With DFT-r2SCAN, we obtain for potassium silicide (KSi) (P$\bar{4}$3n) a highest phonon frequency of 494 cm-1, a mean phonon frequency of 170 cm-1, a Debye temperature of the mean phonon frequency of 325 K, a widest phonon gap of 115 cm-1, a zero point energy of 31.6 meV/atom and an isochoric specific heat at 298 K of 0.688 J/(g K).
With DFT-r2SCAN, we obtain for double perovskite Sr$_{2}$TmSbO$_{6}$ a highest phonon frequency of 759 cm-1, a mean phonon frequency of 311 cm-1, a Debye temperature of the mean phonon frequency of 597 K, a widest phonon gap of 90 cm-1, a zero point energy of 57.9 meV/atom and an isochoric specific heat at 298 K of 0.358 J/(g K).
Calculations on T-Mg$_{3}$Mn$_{2}$Al$_{18}$ with DFT-r2SCAN yield a highest phonon frequency of 393 cm-1, a mean phonon frequency of 233 cm-1, a Debye temperature of the mean phonon frequency of 447 K, a widest phonon gap of 0 cm-1, a zero point energy of 43.3 meV/atom and an isochoric specific heat at 298 K of 0.767 J/(g K).
With r2SCAN+U, we obtain for RbFeCl3·2H2O (Pcca) a highest phonon frequency of 3551 cm-1 and a highest longitudinal phonon frequency at gamma of 3551 cm-1.
Calculations on Ba$_{5}$Tm$_{8}$Zn$_{4}$O$_{21}$ (I4/m) with DFT-r2SCAN yield a highest phonon frequency of 620 cm-1, a highest longitudinal phonon frequency at gamma of 614 cm-1, a mean phonon frequency of 276 cm-1, a Debye temperature of the mean phonon frequency of 529 K, a widest phonon gap of 0 cm-1 and a zero point energy of 51.3 meV/atom.
Calculations on Hf$_{3}$B$_{4}$ (Immm) with DFT-r2SCAN yield a highest phonon frequency of 734 cm-1, a mean phonon frequency of 391 cm-1, a Debye temperature of the mean phonon frequency of 751 K, a widest phonon gap of 208 cm-1, a zero point energy of 72.8 meV/atom and an isochoric specific heat at 298 K of 0.219 J/(g K).
Calculations on MnPt$_{3}$O$_{6}$ (Cmmm) with r2SCAN+U yield a highest phonon frequency of 752 cm-1, a mean phonon frequency of 385 cm-1, a Debye temperature of the mean phonon frequency of 739 K, a widest phonon gap of 19 cm-1, a zero point energy of 71.7 meV/atom and an isochoric specific heat at 298 K of 0.249 J/(g K).
Calculations on Bi12FeO20 (I222) with r2SCAN+U yield a highest phonon frequency of 652 cm-1, a highest longitudinal phonon frequency at gamma of 641 cm-1, a mean phonon frequency of 263 cm-1, a Debye temperature of the mean phonon frequency of 505 K, a widest phonon gap of 41 cm-1 and a zero point energy of 49.0 meV/atom.
With DFT-r2SCAN, we obtain for ZnAu$_{2}$O$_{4}$ (I4$_{1}$/amd) a highest phonon frequency of 716 cm-1, a mean phonon frequency of 335 cm-1, a Debye temperature of the mean phonon frequency of 643 K, a widest phonon gap of 225 cm-1, a zero point energy of 62.4 meV/atom and an isochoric specific heat at 298 K of 0.258 J/(g K).
Calculations on Rb$_{2}$NaGaF$_{6}$ (Fm$\bar{3}$m) with DFT-r2SCAN yield a highest phonon frequency of 531 cm-1, a mean phonon frequency of 230 cm-1, a Debye temperature of the mean phonon frequency of 441 K, a widest phonon gap of 39 cm-1, a zero point energy of 42.7 meV/atom and an isochoric specific heat at 298 K of 0.583 J/(g K).
Calculations on anticotunnite magnesium silicide with DFT-r2SCAN yield a highest phonon frequency of 353 cm-1, a mean phonon frequency of 211 cm-1, a Debye temperature of the mean phonon frequency of 404 K, a widest phonon gap of 0 cm-1, a zero point energy of 39.2 meV/atom and an isochoric specific heat at 298 K of 0.888 J/(g K). In the lab, Mg2Si (Fm-3m) shows a Debye temperature of 578 K (from elastic constants, from measured elastic constants).
With DFT-r2SCAN, we obtain for BaCuTe$_{2}$O$_{7}$ (Ama2) a highest phonon frequency of 785 cm-1, a highest longitudinal phonon frequency at gamma of 785 cm-1, a mean phonon frequency of 343 cm-1, a Debye temperature of the mean phonon frequency of 659 K, a widest phonon gap of 13 cm-1 and a zero point energy of 63.8 meV/atom.
Calculations on C4H12Cl2FeO4 (P21/c) with r2SCAN+rVV10 yield a highest phonon frequency of 3506 cm-1, a highest longitudinal phonon frequency at gamma of 3506 cm-1, a mean phonon frequency of 1130 cm-1, a Debye temperature of the mean phonon frequency of 2168 K, a widest phonon gap of 1375 cm-1 and a zero point energy of 210.2 meV/atom.
With DFT-r2SCAN, we obtain for TbSF (P4/nmm) a highest phonon frequency of 430 cm-1, a highest longitudinal phonon frequency at gamma of 425 cm-1, a mean phonon frequency of 220 cm-1, a Debye temperature of the mean phonon frequency of 422 K, a widest phonon gap of 12 cm-1 and a zero point energy of 40.9 meV/atom.
With DFT-r2SCAN, we obtain for cobalt hydrogencyanamide (CoC$_{2}$N$_{4}$H$_{2}$) (Pnnm) a highest phonon frequency of 3460 cm-1, a highest longitudinal phonon frequency at gamma of 3460 cm-1, a mean phonon frequency of 836 cm-1, a Debye temperature of the mean phonon frequency of 1604 K, a widest phonon gap of 1151 cm-1 and a zero point energy of 155.5 meV/atom.
Calculations on LaPdIrO$_{6}$ (P$\bar{3}$1c) with DFT-r2SCAN yield a highest phonon frequency of 693 cm-1, a mean phonon frequency of 342 cm-1, a Debye temperature of the mean phonon frequency of 657 K, a widest phonon gap of 60 cm-1, a zero point energy of 63.7 meV/atom and an isochoric specific heat at 298 K of 0.326 J/(g K).
With DFT-r2SCAN, we obtain for K$_{2}$ScSi$_{4}$O$_{10}$F (I4/m) a highest phonon frequency of 1174 cm-1, a highest longitudinal phonon frequency at gamma of 1168 cm-1, a mean phonon frequency of 460 cm-1, a Debye temperature of the mean phonon frequency of 883 K, a widest phonon gap of 188 cm-1 and a zero point energy of 85.6 meV/atom.
Calculations on erbium titanate pyrochlore with DFT-r2SCAN yield a highest phonon frequency of 825 cm-1, a mean phonon frequency of 341 cm-1, a Debye temperature of the mean phonon frequency of 655 K, a widest phonon gap of 93 cm-1, a zero point energy of 63.5 meV/atom and an isochoric specific heat at 298 K of 0.393 J/(g K).
Calculations on AlSiSe$_{3}$ (P$\bar{3}$1m) with r2SCAN+rVV10 yield a highest phonon frequency of 577 cm-1, a mean phonon frequency of 215 cm-1, a Debye temperature of the mean phonon frequency of 413 K, a widest phonon gap of 116 cm-1, a zero point energy of 40.1 meV/atom and an isochoric specific heat at 298 K of 0.382 J/(g K).
Calculations on CdThMo3O12 (P63/m) with DFT-r2SCAN yield a highest phonon frequency of 991 cm-1, a mean phonon frequency of 366 cm-1, a Debye temperature of the mean phonon frequency of 701 K, a widest phonon gap of 338 cm-1, a zero point energy of 68.0 meV/atom and an isochoric specific heat at 298 K of 0.389 J/(g K).
Calculations on Na$_{2}$CrH$_{2}$F$_{8}$ (C2/m) with r2SCAN+U yield a highest phonon frequency of 3325 cm-1, a highest longitudinal phonon frequency at gamma of 3320 cm-1, a mean phonon frequency of 476 cm-1, a Debye temperature of the mean phonon frequency of 914 K, a widest phonon gap of 2259 cm-1 and a zero point energy of 88.6 meV/atom.
Calculations on CuInSeS (I2$_{1}$2$_{1}$2$_{1}$) with DFT-r2SCAN (remark: may be too low, without LO-TO splitting) yield a highest phonon frequency of 312 cm-1.
Calculations on Ba4AgAuO6 (Cmcm) with DFT-r2SCAN yield a highest phonon frequency of 607 cm-1, a highest longitudinal phonon frequency at gamma of 607 cm-1, a mean phonon frequency of 222 cm-1, a Debye temperature of the mean phonon frequency of 427 K, a widest phonon gap of 48 cm-1 and a zero point energy of 41.4 meV/atom.
With DFT-r2SCAN, we obtain for LaCoAl$_{4}$ (Pmma) a highest phonon frequency of 454 cm-1, a mean phonon frequency of 229 cm-1, a Debye temperature of the mean phonon frequency of 439 K, a widest phonon gap of 75 cm-1, a zero point energy of 42.5 meV/atom and an isochoric specific heat at 298 K of 0.437 J/(g K).
Calculations on Rb$_{3}$KTl$_{4}$Cl$_{8}$ (R$\bar{3}$m) with r2SCAN+rVV10 yield a highest phonon frequency of 183 cm-1, a highest longitudinal phonon frequency at gamma of 183 cm-1, a mean phonon frequency of 88 cm-1, a Debye temperature of the mean phonon frequency of 169 K, a widest phonon gap of 0 cm-1 and a zero point energy of 16.3 meV/atom.
Calculations on SrCaY4S8 (R3m) with r2SCAN+rVV10 yield a highest phonon frequency of 361 cm-1, a highest longitudinal phonon frequency at gamma of 361 cm-1, a mean phonon frequency of 190 cm-1, a Debye temperature of the mean phonon frequency of 364 K, a widest phonon gap of 0 cm-1 and a zero point energy of 35.3 meV/atom.
Calculations on Ba$_{3}$Sr$_{2}$CaO$_{6}$ (C2/m) with DFT-r2SCAN yield a highest phonon frequency of 455 cm-1, a highest longitudinal phonon frequency at gamma of 455 cm-1, a mean phonon frequency of 196 cm-1, a Debye temperature of the mean phonon frequency of 376 K, a widest phonon gap of 0 cm-1 and a zero point energy of 36.5 meV/atom.
With DFT-r2SCAN, we obtain for AlSnO(BO$_{3}$) (Pnma) a highest phonon frequency of 1378 cm-1, a mean phonon frequency of 510 cm-1, a Debye temperature of the mean phonon frequency of 978 K, a widest phonon gap of 252 cm-1, a zero point energy of 94.8 meV/atom and an isochoric specific heat at 298 K of 0.506 J/(g K).
Calculations on Na$_{3}$TlBr$_{6}$ (P2$_{1}$/c) with r2SCAN+rVV10 yield a highest phonon frequency of 213 cm-1, a highest longitudinal phonon frequency at gamma of 213 cm-1, a mean phonon frequency of 101 cm-1, a Debye temperature of the mean phonon frequency of 193 K, a widest phonon gap of 0 cm-1 and a zero point energy of 18.7 meV/atom.
With DFT-r2SCAN, we obtain for K$_{2}$Mn$_{3}$S$_{4}$ (P2/c) a highest phonon frequency of 345 cm-1, a highest longitudinal phonon frequency at gamma of 345 cm-1, a mean phonon frequency of 179 cm-1, a Debye temperature of the mean phonon frequency of 343 K, a widest phonon gap of 34 cm-1 and a zero point energy of 33.2 meV/atom.
With r2SCAN+rVV10, we obtain for demicheleite-(I) (bismuth sulfide iodide) a highest phonon frequency of 299 cm-1, a highest longitudinal phonon frequency at gamma of 299 cm-1, a mean phonon frequency of 127 cm-1, a Debye temperature of the mean phonon frequency of 243 K, a widest phonon gap of 70 cm-1 and a zero point energy of 23.6 meV/atom.
With DFT-r2SCAN, we obtain for PdCrO$_{4}$ (Cmmm) (remark: may be too low, without LO-TO splitting) a highest phonon frequency of 772 cm-1.